Simulation summary

[PET-MAD-S 1.6 (machine-learned potential)] W2S3O3 (Fmmm): elastic Debye temperature = 409.7 K
[PBE+D3(BJ)] Bi5SbTe5Se (P3m1): volume = 32.4 Å³/atom
[PBE] LiSr2Ca2GaAs4 (Cm): mean distance from Ca to its nearest neighbour = 2.908 Å, mean distance from Sr to its nearest neighbour = 3.007 Å
[Stillinger-Weber (force field)] GaN(10-10), 5.5 Å thick: surface energy = 2.09 J/m2
[TPSS] Ag2Se (P212121), (100) surface, 9.0 Å film: ionization potential = 5.21 eV
[PET-OMat-S (machine-learned potential)] ScIn3C3 (P-6m2): bulk modulus = 80 GPa
[PBE] Ag2CuSn (P21/m), under -1.2% of biaxial strain in the (001) plane (on the ordered crystal's own axes): lattice constant a = 4.907 Å, lattice constant b = 4.604 Å, lattice constant c = 6.312 Å
[MACE-MPA-0+D3(BJ) (machine-learned potential)] 2H-CuInO2 (P63/mmc): volume = 14.0 Å³/atom [lab value: CuInO2 (R-3m): volume 13.60 Å³/atom (diffraction)]
[r2SCAN] Si (C2/m), (110) surface, 13.9 Å film, hydrogen-capped: electron affinity = 3.59 eV
[revTPSS] Bi2Sb2S3Te3 (C2/m), sheet, 1 layer: ionization potential = 5.48 eV
[PBE+D3(BJ)] Al4Se3S (P3m1), Zn_Al center (site 4 of 4), substituted fraction x = 1/16: substitution energy = 1.11 eV
[PET-OMat-S (machine-learned potential)] FeCoNi (I4mm) (remark: without LO-TO splitting): highest zone-center phonon = 259 cm-1
[AM05] moganite (SiO2) (C2/c) (remark: doubtful: it includes the strain energy of another functional's geometry): formation energy = -2.64 eV/atom [lab value: SiO2 (phase not stated): formation enthalpy -908.3 kJ/mol (298 K)]
[r2SCAN] Pt2Si3 (P63/mmc), (0001) surface, 6.1 Å film: surface energy = 1.28 J/m2
[PBE] Au (Fm-3m), (110) surface, 4.3 Å film: density of states within about 0.2 eV of the Fermi level = 0.333 states/eV per atom
[PBE] HfZrN2(11-20) (P-6m2), 7.9 Å thick (remark: doubtful: it includes the strain energy of another functional's geometry): surface energy = 2.58 J/m2
[PBEsol] TiO2-II (Pbcn), (010) surface, 5.6 Å film: computed smallest direct gap = 2.810 eV [lab value: bulk TiO2 (anatase, I41/amd): smallest direct gap 3.5 eV]
[PBE] ScTaAlGaSi2 (C2): mean distance from Al to its 10 nearest neighbours = 2.826 Å
[PBE] RuPt4(001) (Immm), 20.7 Å thick: work function = 5.00 eV
[PBE] L12 Ni3Si, B_i⁰ center, Si-rich limit, 32-atom supercell: formation energy = 1.04 eV
[PBE] Mg2CdO3(010) (Immm), 6.7 Å thick: surface energy = 0.62 J/m2
[LAK] SrHfZn3CdSb4 (Pm): density of states within about 0.4 eV of the Fermi level = 0.293 states/eV per atom
[r2SCAN] MgFeClI3, ultrathin sheet: largest spin moment on one atom = 3.525 μB
[PBE+D3(BJ)] TaMo2S5Se (Cm): lattice constant a = 11.99 Å, lattice constant b = 3.235 Å, lattice constant c = 9.553 Å, density = 6.313 g/cm³, mean distance to the nearest neighbour = 2.422 Å, β of the conventional cell = 119.7 °
[r2SCAN] Si4CGe3 (R3m), In_Si center (next to 4 Ge), x_In = 6.25%: lattice constant a = 3.761 Å, lattice constant c = 37.36 Å, mean distance from the doped site to its 4 nearest neighbours = 2.514 Å, change in volume per atom = 1.910 %
[HSE06@PBE] BaPbO3 (Imma): computed band gap = 0.48 eV
[PBEsol] CdZnS2 (R3m), V_S⁰ center (next to 3 Cd and 1 Zn), 28-atom host supercell: mean outward shift of the defect site's first shell of neighbours = -0.300 Å, largest shift of a host atom = 0.579 Å
[PBEsol] NiAs, film with its surfaces parallel to the (11-20) planes, approximately 7 Å thick: lattice constant a = 4.956 Å, lattice constant b = 6.246 Å, mean distance to the nearest neighbour = 2.332 Å, height between the outermost atoms = 5.524 Å
[PBE] Pb2SnS2Se(11-20) (P3m1), 4.3 Å thick: electron affinity = 3.20 eV
[r2SCAN] GeSiO4 (P21), V_Ge⁰ center, 24-atom host supercell: net spin moment of the cell = 4 μB, largest spin moment on one atom = 0.839 μB
[r2SCAN] normal spinel Mg2TiO4, V_Mg⁰ center, vs. pure elements, 28 atoms/cell (remark: doubtful: it includes the strain energy of another functional's geometry): formation energy = 9.55 eV
[HSE06@PBE] HfPtS4 (P2/m), ultrathin sheet, 2 monolayers (remark: doubtful: the cells may differ in a second way, such as a distortion that only some of them made, so their differences needn't come from the stated change): ionization potential = 6.61 eV